Simulation summary

formula; symmetry; method; calculated bandgap energy [eV]; expt.
BaZn(CO3)F2; P63/m; HSE; 7.2; -
cubic perovskite lanthanum gallium oxide; -; HSE; 4.7; LaGaO3 (Pnma): band gap 4.4 eV
ZnPdTeO6; P-31c; HSE; 3.3; -
Ga8O5(BO4)(BO3)3; Cm; DD-RSH-CAM with spin-orbit coupling; 7.1; Ga8O5(BO4)(BO3)3 (C2/m): band gap 4.46 eV (powder, sol-gel synthesis)
triclinic dimagnesium diborate; -; HSE; 7.2; -
ordered AlSb0.5As0.5; I-42d; HSE; 1.8; -
silicon(IV) oxide; C2/m; HSE; 7.7; SiO2 (phase not stated): band gap 9.0 eV (300 K)
Zn4O3S; I-42m; evGW0; 2.9; -